compound  symmetry  case  functional  remark  result  experimental value
cubic Laves phase YNi2(100) slab  -  alternate slab termination, spin-restricted  r²SCAN  -  surface energy γ 1.75 J/m²  -
K5Ni2O6  C2  -  r²SCAN  -  largest local moment 1.86 μ_B; saturation magnetization 0.00 T; min(E_non-FM) − EFM -4 meV per magnetic atom  -
Si2O3Br2  I4_1, no. 80  -  r²SCAN+rVV10  -  formation energy from the elements -2.24 eV/atom  -
Ba2TbNbO6  I4/m  -  PBE  -  cell volume per atom 15.5 Å³ per atom  volume = 15.19 Å³/atom (diffraction)
Zr3Ti2Al3  P6_3/mcm, no. 193  -  r²SCAN  -  cell volume per atom 19.2 Å³ per atom  -
NaCuSe  P6_3/mmc, no. 194  -  HSE06+D3  -  theoretical minimum direct band gap 1.44 eV; density 5.04 g cm⁻³; energy above the convex hull of competing phases 16 meV per atom  -
NaMnCrF6  R3, no. 146  -  PBE  -  density 3.27 g cm⁻³; energy above the convex hull of competing phases 28 meV per atom; cohesive energy per atom 4.37 eV/atom  NaMnCrF6 (P321): density = 3.52 g/cm³ (single crystal)
Li2MnCrO4  C2/c, no. 15  transition: Néel  r²SCAN fit to orders  -  T_N^MF (total-energy mapping) 270 K; Curie-Weiss temperature from energy mapping -288 K; magnon band width W_mag (fit to spin configurations) 44 meV; spin-wave velocity vsw from exchange constants fitted to different magnetic orders 11.6 km/s  -
L10 CoPt  P4/mmm, no. 123  -  PBEsol  -  formation energy from the elements -0.07 eV/atom  -
KTaS3  Cc, no. 9  -  r²SCAN+rVV10  -  magnetization M 0.00 μB/atom  -
RbGeBr3  I4/mcm  -  r²SCAN+rVV10  -  bulk modulus B0 27 GPa  -
Pd3S4Br2  C2/m, no. 12  -  r²SCAN  -  electronic contribution to the dielectric constant from r2SCAN 11.05  -
HoLuS3  R3c, no. 161  -  r²SCAN+rVV10  -  formation energy from the elements -2.37 eV/atom  -
LiZrIrSn  F-43m, no. 216  -  HSE06  -  theoretical minimum direct band gap 2.63 eV  -
TlMoBr4  C2  -  rev-vdW-DF2  -  theoretical minimum direct band gap 0.64 eV  -
LiBeBN2  P-42_1m, no. 113  -  PBE  -  cell volume per atom 9.0 Å³ per atom  -
CoPd3  Pnma, no. 62  -  r²SCAN  -  density 11.01 g cm⁻³; energy above the convex hull of competing phases 39 meV per atom; cohesive energy per atom 4.24 eV/atom; electronic density of states at the Fermi level N(EF) 0.61 per eV per atom  -
TiMnCo3Sn2  R3m, no. 160  -  r²SCAN  -  largest local moment 3.77 μ_B; saturation magnetization 0.00 T; magnitude of the spin polarisation P at the Fermi energy 0.0 %; min(E_non-FM) − EFM -18 meV per magnetic atom  -
Na4Al3Si3O12(O2)  C2, no. 5  -  r²SCAN  the magnetic order is undecided  largest local moment 0.32 μ_B; saturation magnetization 0.03 T  -
sodium tetraborate  P312, no. 149  -  PBE  -  formation energy from the elements -2.32 eV/atom  Na2B4O7 (β, triclinic, P-1): formation enthalpy = -786.4 kcal/mol
MgNi3B2  P6_422, no. 181  -  r²SCAN  -  magnetization M 0.00 μB/atom  -
Th2Ga  I4/mcm, no. 140  -  r²SCAN  -  magnetization M 0.00 μB/atom  -
LiNbO3-type LiOsO3  R3c  -  HSE06  -  formation energy from the elements -1.35 eV/atom  -
TaTeSe  P-3m1, no. 164  -  r²SCAN+D4  -  cell volume per atom 25.5 Å³ per atom  -